| crystal | symmetry | system | theory | remark | result | lab value |
|---|---|---|---|---|---|---|
| trigonal SnGe6C | P3m1, no. 156 | under uniaxial strain of +3% in the [0001] direction, other dimensions fixed | DFT (LDA) | - | theoretical band gap 0.00 eV | - |
| hexagonal TaRuN2 | P-6, no. 174 | - | DFT-PBE | - | lattice constant a 5.168 Å; lattice constant c 5.766 Å; density 11.58 g/cm³; mean distance to the nearest neighbour 2.042 Å | - |
| rhombohedral Li5NCl2 | R-3m, no. 166 | +0.75% uniaxial strain parallel to [1-100] | r2SCAN+D3(BJ)-ATM | - | volume 13.3 Å³/atom | - |
| SrZrO3 | Pnma | - | r2SCAN+rVV10 | doubtful: it includes the strain energy of another functional's geometry | formation energy -3.70 eV/atom | formation enthalpy = -422.6 kcal/mol (298 K) |
| monoclinic BiSb3Se4Te2 | Pm, no. 6 | +0.8% isotropic strain within the (001) plane | PBE+D3 | - | energy relative to the unstrained cell 0.852 meV/atom; mean in-plane stress, positive in tension 0.575 GPa | - |
| B1 TiC | - | - | DFT-PBEsol | - | elastic constant C44 169.9 GPa; Poisson's ratio (Hill average) 0.218; longitudinal speed of sound in a polycrystal 10.19 km/s; transverse speed of sound in a polycrystal 6.121 km/s; elastic Debye temperature 938.2 K | C44 = 175 GPa (cubic, single crystal, 298 K), Poisson's ratio = 0.19 (face centered cubic), longitudinal speed of sound = 10.12 km/s (ceramic, ultrasonic pulse-echo), transverse speed of sound = 6.1 km/s (ceramic, 96% dense, pulse-echo ultrasonic), Debye temperature = 940 K (from elastic constants, per gram-atom of alloy) |
| AuAgCd2 | Fm-3m | on the lattice of AuAgZn2 | MACE-MPA-0 (machine-learned potential) | without LO-TO splitting | highest zone-center phonon frequency 192 cm-1 | - |
| monoclinic Y4P3F3 | P2/m, no. 10 | - | SevenNet-0 (machine-learned potential) | - | lowest optical phonon at the zone centre (negative if imaginary) -50.51 cm⁻¹ | - |
| Ag2ZnHgAs2S6 | P1 | - | PET-OMat-S (machine-learned potential) | - | lowest optical phonon at the zone centre (negative if imaginary) 29.65 cm⁻¹ | - |
| trigonal MoHfP2 | P-3m1, no. 164 | +2.4% uniaxial strain parallel to [11-20] | PET-OMat-S (machine-learned potential) | - | volume 16.3 Å³/atom | - |
| tetragonal ordered Hf0.25Zr0.75O2 | I-42m, no. 121 | external pressure of 12 GPa | DFT-r2SCAN | - | theoretical band gap 4.69 eV | - |
| matlockite (PbFCl) | P4/nmm, no. 129 | - | HSE06@PBE | - | theoretical band gap 4.48 eV | band gap = 5.2 eV (single crystal, reflection spectroscopy) |
| rhombohedral Li2VOsO6 | R3, no. 146 | at the lattice parameters of Li2NbOsO6 | LAK | - | density of states within about 0.2 eV of the Fermi level 0.541 states/eV per atom | - |
| orthorhombic ordered Sn0.5Si0.5O2 | C222_1, no. 20 | - | DFT-r2SCAN | - | mean electron effective mass 0.57 m_e | - |
| orthorhombic Y2InN3 | Immm, no. 71 | - | rev-vdW-DF2 | - | theoretical smallest direct gap 1.515 eV | - |
| PbSiCSn | R3m | at 4.5 GPa | rev-vdW-DF2 | - | density of states within about 0.2 eV of the Fermi level 0.311 states/eV per atom | - |
| cubic K3MoI6 | Fm-3m, no. 225 | at the lattice parameters of K3MoBr6 | LAK | - | net magnetic moment 0.30 μB/atom | - |
| GeBi2Te4 | - | 2D sheet, strained +4% along both in-plane axes | DFT-PBEsol | without LO-TO splitting | highest zone-center phonon frequency 156 cm-1 | - |
| tetragonal Mn2TlS2 | I4/mmm, no. 139 | - | DFT-PBEsol | without LO-TO splitting | highest zone-center phonon frequency 392 cm-1 | - |
| 3C-SiC | F-43m | - | DFT-r2SCAN | - | theoretical band gap 1.73 eV | band gap = 2.42 eV (zincblende, 300 K, indirect) |
| monoclinic ordered NbAs0.5P0.5 | Cm, no. 8 | -4.5% uniaxial strain parallel to [100] | DFT-PBEsol | - | volume 16.0 Å³/atom | - |
| monoclinic In2GaAlN4 | Cm, no. 8 | - | DFT-PBEsol | - | volume 13.1 Å³/atom | - |
| Ag | Fm-3m | +3% uniaxial strain along [110] | SCC-DFTB (tight binding) | - | density of states within about 0.2 eV of the Fermi level 0.338 states/eV per atom; mean Fermi velocity 11.64 10⁵ m/s; energy relative to the unstrained cell -1.800 meV/atom; uniaxial stress, positive in tension -0.044 GPa | - |
| orthorhombic PbSi3C2Ge2 | Amm2, no. 38 | - | DFT-PBE | doubtful: it includes the strain energy of another functional's geometry | formation energy 0.51 eV/atom | - |